{"formula": "Al4NAs2Sb", "sg": "I-42m", "case": "pressurized to 0.5 GPa", "xc": "GGA-PBEsol", "atomic volume [Å³/atom]": 20}
{"formula": "PtCu2", "sg": "C2/m", "xc": "r2SCAN+rVV10", "atomic volume [Å³/atom]": 13}
{"formula": "Ti3C2", "sg": "P-3m1", "xc": "LDA", "atomic volume [Å³/atom]": 11}
{"formula": "NbVInC", "sg": "P-3m1", "xc": "PET-OMAD-S (machine-learned potential)", "atomic volume [Å³/atom]": 14}
{"formula": "SOCl2", "sg": "P21/m", "xc": "HSE06+D3(BJ)", "atomic volume [Å³/atom]": 25}
{"formula": "LiAg3O2", "sg": "Amm2", "xc": "MACE-MPA-0 (machine-learned potential)", "atomic volume [Å³/atom]": 15, "observed": "LiAg3O2 (Ibam): volume 14.10 Å³/atom (diffraction)"}
{"formula": "KLuTe2", "sg": "R-3m", "xc": "HSE06", "atomic volume [Å³/atom]": 35}
{"formula": "BiMoN3", "sg": "Cmcm", "xc": "r2SCAN+SOC", "atomic volume [Å³/atom]": 15}